First-principles data

Crystal & Space group & Case & Method & Remark & Result & expt. \\
\hline
Nb$_{3}$C$_{2}$ (niobium carbide) & #194 & - & AM05 & - & electronic density of states near the Fermi level (within about 0.2 eV) 0.703 states/eV per atom & - \\
ordered RuGe$_{0.5}$Si$_{0.5}$ & #4 & uniaxial [100] strain of +1.5% & GGA-PBEsol & - & E$_{strain}$ 1.544 meV/atom; uniaxial stress (+ tensile, − compressive) 2.477 GPa & - \\
Ru$_{3}$Ir intermetallic & #25 & - & PET-OMAD-S (machine-learned potential) & - & formation energy per atom -0.03 eV atom⁻¹ & - \\
ordered TiTe$_{1.5}$S$_{0.5}$ & - & nanosheet, biaxial strain ε$_{∥}$ = -1.5% & PET-OMat-S (machine-learned potential) & - & E$_{strain}$ 3.803 meV/atom; mean normal membrane stress (tension positive) -1.076 N/m & - \\
ordered Mo$_{0.5}$W$_{0.5}$S$_{2}$ & #187 & -1% (0001) biaxial strain & DFT-LDA & - & calculated bandgap 0.79 eV & unstrained Mo0.5W0.5S2 (alloy, P63/mmc): band gap = 1.4 eV (photoluminescence at ambient conditions) \\
WSi$_{3}$O$_{8}$ & #5 & - & MACE-MPA-0 (machine-learned potential) & - & G$_{Hill}$ 14.02 GPa; aggregate Young's modulus Y (VRH) 31.61 GPa; Hill-averaged Poisson ratio 0.128; isotropic aggregate V$_{P}$ 3.232 km/s; polycrystalline shear wave velocity 2.111 km/s; Θ$_{D}$ (elastic) 265.7 K & - \\
MnFe$_{2}$PtPd$_{8}$ intermetallic & #25 & - & GGA-PBEsol & - & net spin moment 1.11 μB per atom & - \\
cuprous oxide (Cu$_{2}$O) & #224 & - & GGA-PBE & - & mean atomic volume 13.3 A^3/atom & volume = 12.96 Å³/atom (diffraction) \\
Ir$_{2}$Pt$_{2}$GeSi$_{3}$ & #6 & uniaxial [100] strain of +2% & r²SCAN & - & maximum distance from Ir to its first-shell neighbors 3.063 Å; mean transverse strain ε$_{trans}$ -0.535 % & - \\
cubic double perovskite ScPb$_{2}$TaO$_{6}$ & - & - & GGA-PBE & - & formation energy per atom -2.36 eV atom⁻¹ & - \\
ordered CdS$_{0.5}$Se$_{0.5}$ & #160 & R3m atomic arrangement with 38% mixed pairs & GGA-PBE & - & mean atomic volume 27.9 A^3/atom & - \\
AsSbSeTe$_{2}$ & #44 & - & rev-vdW-DF2 & - & formation energy per atom -0.02 eV atom⁻¹ & - \\
Co$_{4}$HfTaSi$_{4}$ (cobalt hafnium tantalum silicide) & #65 & - & GGA-PBE & - & electronic density of states near the Fermi level (within about 0.2 eV) 0.488 states/eV per atom & - \\
cubic double perovskite Sr$_{2}$MnMoO$_{6}$ & #225 & - & r²SCAN & - & mean atomic volume 12.5 A^3/atom & Sr2MnMoO6 (P21/c): volume = 12.81 Å³/atom (diffraction) \\
CuSnPbBr$_{6}$ (copper tin lead bromide) & #149 & under 8 GPa pressure & GGA-PBEsol & - & calculated bandgap 0.00 eV & - \\
LuGa$_{3}$Te$_{4}$ (lutetium gallium telluride) & #97 & - & PET-OMat-S (machine-learned potential) & without LO-TO splitting & maximum zone-center phonon frequency (no LO-TO splitting) 167 1/cm & - \\
ordered Hf$_{0.5}$Ti$_{0.5}$N & #12 & C2/m configuration & SevenNet-0 (machine-learned potential) & - & mean atomic volume 10.7 A^3/atom & - \\
Y$_{2}$GeSiO$_{7}$ & #8 & uniaxial [001] strain of -1% & GGA-PBE & - & maximum distance from Si to its first-shell neighbors 1.656 Å; mean transverse strain ε$_{trans}$ 0.341 % & - \\
ordered In$_{0.2}$Sc$_{0.8}$N & #166 & - & GGA-PBEsol & - & density ρ 5.305 g/cm^3; ⟨d$_{NN}$⟩ 2.241 Å; lattice parameter a 3.193 Å; unit-cell edge length c 38.78 Å; mean distance between the indium site and the 6 closest atoms 2.298 Å & - \\
Ti$_{6}$GaPb intermetallic & #187 & uniaxial [11-20] strain of +2% & GGA-PBE & doubtful & electronic density of states near the Fermi level (within about 0.2 eV) 0.932 states/eV per atom & - \\
K2BaMgP2O8 & P-3m1 & - & GGA-PBEsol & - & calculated lowest direct band-gap energy E$_{dir}$ 5.557 eV & - \\
Ta$_{3}$Nb$_{4}$N$_{7}$ (tantalum niobium nitride) & #12 & - & DFT-LDA & - & calculated bandgap 0.00 eV & - \\
Sc$_{2}$InN$_{3}$ (scandium indium nitride) & #123 & +4.5% uniaxial deformation along [001], cell otherwise fixed & GGA-PBEsol & doubtful: the gap is so narrow that the bands may be inverted & CBM effective mass 0.23 m_e & - \\
Cs$_{2}$PbSnCl$_{6}$ (cesium lead tin chloride) & #123 & [110], [001] shear strain component = +2.25% & vdW-DF-cx & - & orientationally averaged effective hole mass (harmonic average) 0.155 m_e & - \\